Simulation summary

According to r2SCAN, rhombohedral Zn2SeTe (R3m) (+2% uniaxial strain parallel to [0001]) has a strain-induced change in total energy of 2.755 meV/atom and a tension-positive uniaxial stress of 1.829 GPa.
At the LDA level, rhombohedral Pb5SeTe4 (R-3m) (-4.5% [11-20] uniaxial strain, lateral dimensions fixed) (remark: doubtful: the gap is so narrow that the bands may be crossed or inverted) shows a computed bandgap energy of 0.03 eV.
According to PBEsol, rhombohedral MgZn2O3 (R3) (at 15 GPa) has a volume change of -8.674 %.
According to PBEsol, trigonal TaNbMo2P4 (P3m1) (+3.6% [1-100]/[0001] shear strain) has a DOS near EF (about ±0.2 eV) of 0.437 states/eV per atom, a strain-induced change in total energy of 11.76 meV/atom and a tangential stress of 6.956 GPa.
At the PBE level, monoclinic Ru4PtCu4Al3 (Cm) (ε_biax = +2% in the (001) plane, all other strains zero) shows an average distance from each atom to its closest neighbor of 2.455 angstrom, a shortest Pt nearest-neighbour distance of 2.406 angstrom and a maximum first-shell Pt–neighbour separation r_max of 2.638 angstrom.
At the LDA level, trigonal TiS2 (P-3m1) ((0001) plane strained biaxially by +1.5%) shows a Fermi velocity averaged over the Fermi surface of 3.203 10⁵ m/s, a strain-induced change in total energy of 4.372 meV/atom and a mean biaxial stress (tension positive) of 2.650 GPa.
At the SevenNet-0 (machine-learned potential) level, hexagonal CrHI (P63/mmc) shows a lowest zone-center optical phonon frequency (negative if imaginary) of 44.06 1/cm.
According to HSEsol, tetragonal Ba2TiSnO6 (P4/mmm) (+2.4% [001] uniaxial strain, lateral dimensions fixed) has a computed bandgap energy of 2.83 eV.
According to HSE06, B2NSb (P3m1) (on the lattice of B2NAs) has a computed bandgap energy of 0.00 eV.
At the PBEsol level, Sc3NiC4 (Immm) (remark: doubtful: it includes the strain energy of another functional's geometry) shows a formation energy per atom of -0.51 eV per atom.
According to PBE+D3(BJ), a 2D sheet of Zr4Se3S3Te2 has an average distance from each atom to its closest neighbor of 2.643 angstrom, a vertical height h between the lowest and highest atoms of 9.623 angstrom, an a-axis length of 3.728 angstrom, a cell length b of 6.469 angstrom and an average Zr-site bond length (6 nearest neighbors) of 2.694 angstrom.
According to r2SCAN+rVV10, tetragonal CdSnO2 (P4mm) (at 3 GPa) has a computed min. direct gap of 1.307 eV.
According to PBE, orthorhombic In2SbAs (Pmm2) has an a-axis length of 4.526 angstrom, a cell length b of 4.526 angstrom, a length of lattice vector c of 19.13 angstrom, a ρ_calc of 5.419 g/cm3 and an average distance from each atom to its closest neighbor of 2.749 angstrom.
According to SevenNet-l3i5 (machine-learned potential), rhombohedral Li2Nb2O3Te3 (R3) (remark: without LO-TO splitting) has a highest Γ-point phonon frequency of 545 1/cm.
According to PBE, rhombohedral In3GaO6 (R3) ((0001) plane strained biaxially by +1.2%) has a relative change in the (0001) interplanar spacing of -1.070 %.
According to PBEsol, orthorhombic HfCrN2 (Pmm2) has a ρ_calc of 11.00 g/cm3, an average distance from each atom to its closest neighbor of 2.107 angstrom, an a-axis length of 2.755 angstrom, a cell length b of 2.878 angstrom, a length of lattice vector c of 4.921 angstrom and an average Hf-site bond length (6 nearest neighbors) of 2.198 angstrom.
At the PBE level, corundum-type Rh2O3 ((10-10) plane strained biaxially by +0.5%) (remark: doubtful) shows an electron effective mass m* of 2.63 m0.
At the PBE level, ferruccite (NaBF4) (remark: doubtful) shows a directionally averaged hole effective mass (harmonic mean) of 6.950 m0.
According to MACE-MPA-0 (machine-learned potential), Sr2RuNbO6 (P4/mmm) has a volume of 13.3 A^3/atom.
At the PET-OMat-S (machine-learned potential) level, cubic TiGe (Fm-3m) shows a volume of 17.5 A^3/atom.
At the HSE06 level, rocksalt SnSe (+1.5% uniaxial strain parallel to [001]) shows a computed min. direct gap of 0.243 eV. Measurements on unstrained SnSe (orthorhombic (GeS-type, Pnma)) find a smallest direct gap of 1.07 eV (single crystal, 20 K, photoreflectance).
At the MACE-MPA-0 (machine-learned potential) level, trigonal ScGa3O6 (P-3m1) shows an arithmetic mean of the Voigt and Reuss shear moduli of 75.52 GPa, a Hill Young's modulus EH of 197.9 GPa, an elastic modulus C11 of 275.2 GPa, an elastic modulus C12 of 160.4 GPa, an elastic modulus C13 of 110.2 GPa and an elastic modulus C33 of 258.7 GPa.
According to r2SCAN, trigonal HfSi3C4 (P3m1) has a formation energy per atom of -0.25 eV per atom.
At the rev-vdW-DF2 level, hexagonal WMoSe2Te2 (P-6m2) shows an elastic modulus C33 of 49.15 GPa, an elastic modulus C44 of 18.60 GPa and a Voigt-Reuss-Hill Poisson ratio ν_VRH of 0.199.
At the PBE level, HfTiO4 (C2/m) (+3% uniaxial strain along [010], other dimensions held) (remark: doubtful) shows a directionally averaged hole effective mass (harmonic mean) of 1.964 m0.
At the PBE+D3 level, a 2D sheet of SnS2 (biaxially strained in plane by +2%) shows an electron effective mass m* of 0.37 m0.
According to PET-OMat-S (machine-learned potential), trigonal Pb3C2Ge (P3m1) (remark: without LO-TO splitting) has a highest Γ-point phonon frequency of 440 1/cm.
At the r2SCAN level, tetragonal CrRe2MoO12 (P4mm) shows a DOS near EF (about ±0.4 eV) of 0.231 states/eV per atom.
According to PBE, TaNbN2 (Imm2) has a formation energy per atom of -1.13 eV per atom.
According to PBEsol, hexagonal Zr3P2S3 (P-62m) has a ρ_calc of 4.670 g/cm3, an average distance from each atom to its closest neighbor of 2.556 angstrom, an a-axis length of 7.069 angstrom, a length of lattice vector c of 3.548 angstrom and an average Zr-site bond length (7 nearest neighbors) of 2.660 angstrom.
At the PBEsol level, hexagonal La2O2S ((10-10) plane strained biaxially by +2.4%) shows a directionally averaged hole effective mass (harmonic mean) of 1.300 m0, a strain-induced change in total energy of 11.16 meV/atom and a mean biaxial stress (tension positive) of 3.879 GPa.
At the PBEsol level, orthorhombic HfTi2Si3 (Cmmm) (at 12 GPa) shows an a-axis length of 3.634 angstrom, a cell length b of 4.119 angstrom, a length of lattice vector c of 11.21 angstrom, a ρ_calc of 7.096 g/cm3, an average distance from each atom to its closest neighbor of 2.583 angstrom and a shortest Ti nearest-neighbour distance of 2.560 angstrom.